{"formula": "AgBP₂S₆", "sg": "C2", "case": "2D slab, 2 layers", "xc": "r²SCAN+rVV10", "ionization energy [eV]": 5.90}
{"formula": "kawazulite (Bi₂SeTe₂)", "case": "2D slab, 2 layers", "xc": "PBE+D3(BJ)", "ionization energy [eV]": 5.09}
{"formula": "ordered PbS₀.₅Se₀.₅", "sg": "P4/mmm", "case": "(110)-oriented surface, 9.0 Å film", "xc": "WC", "ionization energy [eV]": 4.34}
{"formula": "TiO₂-II", "sg": "Pbcn", "case": "(001)-oriented surface, 9.8 Å film", "expt.": "TiO2 (P42/mnm): ionisation energy = 7.36 eV (single crystal, (001) face, photoelectron spectroscopy)", "xc": "hybrid DFT (HSE06)", "ionization energy [eV]": 8.02}
{"formula": "ScGaMgO₄", "sg": "R3m", "case": "(112̄0)-oriented surface, 6.7 Å film", "xc": "DFT (PBEsol)", "ionization energy [eV]": 5.81}
{"formula": "InGa3Sb4", "sg": "R3m", "case": "(11-20) surface, 11.2 Å film", "xc": "DFT (LDA)", "ionization energy [eV]": 4.63}
{"formula": "Hg₃Zn₂SeTe₄", "sg": "R3m", "case": "(112̄0)-oriented surface, 4.4 Å film", "xc": "r²SCAN+D4", "ionization energy [eV]": 5.41}
{"formula": "Sr3CrN3", "sg": "P63/m", "case": "(0001) surface, 10.5 Å film", "xc": "DFT (PBE)", "remark": "doubtful", "ionization energy [eV]": 2.52}
{"formula": "wurtzite AlN", "case": "(101̄0)-oriented surface, 16.2 Å film", "expt.": "AlN (P63mc): ionisation energy = 9.5 eV (air-exposed epitaxial film, unchanged after sputter and anneal, synchrotron ARUPS)", "xc": "HSE06+D3(BJ)-ATM", "ionization energy [eV]": 6.37}
{"formula": "SrSnMoO₆", "sg": "P312", "case": "(112̄0)-oriented surface, 10.7 Å film", "xc": "HSE06@PBE", "ionization energy [eV]": 8.24}
{"formula": "Nb2O5", "sg": "P21/m", "case": "sheet, 1 layer", "expt.": "Nb2O5 (phase not stated): ionisation energy = 7.79 eV", "xc": "optB88-vdW", "ionization energy [eV]": 9.62}
{"formula": "BaSbCl", "sg": "Cc", "case": "(010)-oriented surface, 5.3 Å film", "xc": "DFT (PBE)", "remark": "doubtful: the cells may differ in a second way, such as a distortion that only some of them made, so their differences needn't come from the stated change", "ionization energy [eV]": 4.04}
{"formula": "wurtzite MgO", "case": "(112̄0)-oriented surface, 9.9 Å film", "expt.": "MgO (Fm-3m): ionisation energy = 6.7 eV (MIES)", "xc": "revPBE+D3(BJ)", "ionization energy [eV]": 5.36}
{"formula": "ScBiSSeTe", "case": "point defect Va_Se[0] (next to 2 Bi and 1 Sc) in a sheet, 20-atom cell", "xc": "DFT (PBEsol)", "remark": "doubtful", "ionization energy [eV]": 5.04}
{"formula": "B1 ScN", "case": "(001)-oriented surface, 4.5 Å film", "xc": "DFT (PBE)", "ionization energy [eV]": 3.35}
{"formula": "HfSiO₄", "sg": "Cmmm", "case": "(010)-oriented surface, 13.1 Å film", "xc": "DFT (PBE)", "ionization energy [eV]": 7.18}
{"formula": "wurtzite HgS", "case": "(101̄0)-oriented surface, 14.4 Å film", "expt.": "HgS (phase not stated): ionisation energy = 5.9 eV (photoelectric threshold)", "xc": "r²SCAN+D4", "ionization energy [eV]": 5.74}
{"formula": "InGa₂As₃", "sg": "Imm2", "case": "(010)-oriented surface, 12.5 Å film", "xc": "DFT (r2SCAN)", "ionization energy [eV]": 5.16}
{"formula": "Hg₃Zn₂Se₂Te₃", "sg": "R3m", "case": "(112̄0)-oriented surface, 8.9 Å film", "xc": "r²SCAN+D3(BJ)-ATM", "ionization energy [eV]": 5.46}
{"formula": "ordered Hf₀.₅Zr₀.₅O₂", "sg": "I4₁/a", "case": "(110)-oriented surface, 7.1 Å film", "xc": "HSE06@PBE", "ionization energy [eV]": 7.01}
{"formula": "monoclinic HfO₂", "sg": "P2₁/c", "case": "(010)-oriented surface, 7.7 Å film", "xc": "HSE06@PBE", "ionization energy [eV]": 4.91}
{"formula": "wurtzite SiC", "case": "(101̄0)-oriented surface, 5.4 Å film, hydrogen-capped", "xc": "RPBE", "ionization energy [eV]": 5.00}
{"formula": "MnPS₃", "sg": "C2/m", "case": "2D slab, 2 layers", "xc": "r²SCAN+rVV10", "remark": "not the ground state", "ionization energy [eV]": 5.70}
{"formula": "SrH₂", "case": "(001) thin film, about 14 Å thick", "xc": "DFT (PBEsol)", "ionization energy [eV]": 4.18}
{"formula": "TlSbSn₂O₆", "sg": "Amm2", "case": "(010)-oriented surface, 8.6 Å film", "xc": "optB88-vdW", "ionization energy [eV]": 5.37}
{"formula": "Na3Cl2I", "sg": "P-3m1", "case": "(10-10) surface, 11.0 Å film", "xc": "hybrid DFT (HSE06)", "ionization energy [eV]": 6.44}
{"formula": "InAlAsSb", "sg": "R3m", "case": "(112̄0)-oriented surface, 6.5 Å film", "xc": "optB88-vdW", "ionization energy [eV]": 5.04}
{"formula": "Mo2SeTe3", "sg": "Pmn21", "case": "sheet, 1 layer", "xc": "r²SCAN+rVV10", "remark": "doubtful", "ionization energy [eV]": 4.96}
{"formula": "Ga2AlP2As", "sg": "Imm2", "case": "(010) surface, 7.8 Å film", "xc": "PBE0@PBE", "ionization energy [eV]": 6.12}
{"formula": "GeSi3", "sg": "C2/m", "case": "(100) surface, 12.6 Å film, hydrogen-capped", "xc": "AM05", "ionization energy [eV]": 4.49}
{"formula": "Li₂ClF", "sg": "P4/mmm", "case": "(110)-oriented surface, 16.5 Å film", "xc": "DFT (r2SCAN)", "ionization energy [eV]": 7.82}
{"formula": "La3SiI5", "sg": "P-1", "case": "(001) surface, 9.1 Å film", "xc": "hybrid DFT (HSE06)", "ionization energy [eV]": 4.28}